Compound	Space group	System	Theory	Remark	Calculated band-gap energy [eV]	experimental value
Sc₄AlInSi₄	P4/m	-	DFT (r2SCAN)	-	0.00	-
LuHgSn2	P4/nmm	-	hybrid DFT (HSE06)	-	0.00	-
HfTi₂CrC₄	C2/m	-	PBEsol+DMFT	-	0.00	-
Al₆P₃AsSb₂	P3m1	on the lattice of Ga6P3AsSb2	GW (G₀W₀@HSE06)	-	1.17	-
C₁₀H₁₂N₂O₈Se₂	P1̄	-	MS2	-	3.99	-
HfZr₃Sb₂P₂	P3m1	-1.5% biaxial strain in the (10-10) plane	rMGGAC	-	0.00	-
Zr₅Mo₂	I4/mmm	-	HSE03	-	0.00	-
CuInS2	Fdd2	I-4 order	WC	-	0.00	CuInS2 (chalcopyrite): band gap = 1.5 eV (direct, rounded value)
Mg₂Hg₂SeTe₃	R3m	-	DFT-PBEsol	doubtful: it relaxed to a cell whose proportions differ from the given one's by over 8%	0.00	-
InSb (indium antimonide)	P4₂/mnm	-	AM05	-	0.00	InSb (zinc blende, F-43m): band gap = 0.23 eV (literature experimental data extrapolated to 0 K)
InAlSe₂	I4̄2d	at 1 GPa	WC	-	1.19	-
Ta₂N (ditantalum nitride)	P3̄1m	+0.75% biaxial strain in the (0001) plane	rSCAN	-	0.00	unstrained Ta2N (phase not stated): band gap = 0 eV (metallic, no gap)
Zr6CAs	R-3	-	hybrid DFT (HSE06)	-	0.00	-
Zn₄S₂SeTe	P4/mmm	-	rSCAN	-	0.00	-
ScIn₂Al₂N₅	R3m	-	DFT (r2SCAN)	-	1.17	-
LiLuNiPb	F4̄3m	+1.5% biaxial strain in the (001) plane, other dimensions held	hybrid DFT (HSE06)	-	0.32	-
H₂Ca₂O₃	P3̄m1	-	GLLB-SC	-	7.70	-
NaRa2ReO6	Fm-3m	-	DSH	-	4.22	-
Cu₇Si₂	P3̄m1	at 6 GPa	hybrid DFT (HSE06)	-	0.00	-
Mg₂GeSe₄	Fd3̄m	+0.75% biaxial strain in the (001) plane	hybrid DFT (HSE06)	-	0.19	unstrained Mg2GeSe4 (orthorhombic, Pnma): band gap = 2.02 eV (single crystal)
CaK₂Se₂	P3̄m1	+0.8% biaxial strain in the (10-10) plane	hybrid DFT (HSE06)	-	2.89	-
Ta₂NbW₂Mo₄	C2/m	-	PBEsol+DMFT	-	0.00	-
C₈H₁₈As₂O₄	C2/m	at 4 GPa	DD-RSH-CAM	-	7.15	-
VRh3	Pm-3m	+0.8% biaxial strain in the (111) plane	hybrid DFT (HSE06)	-	0.00	-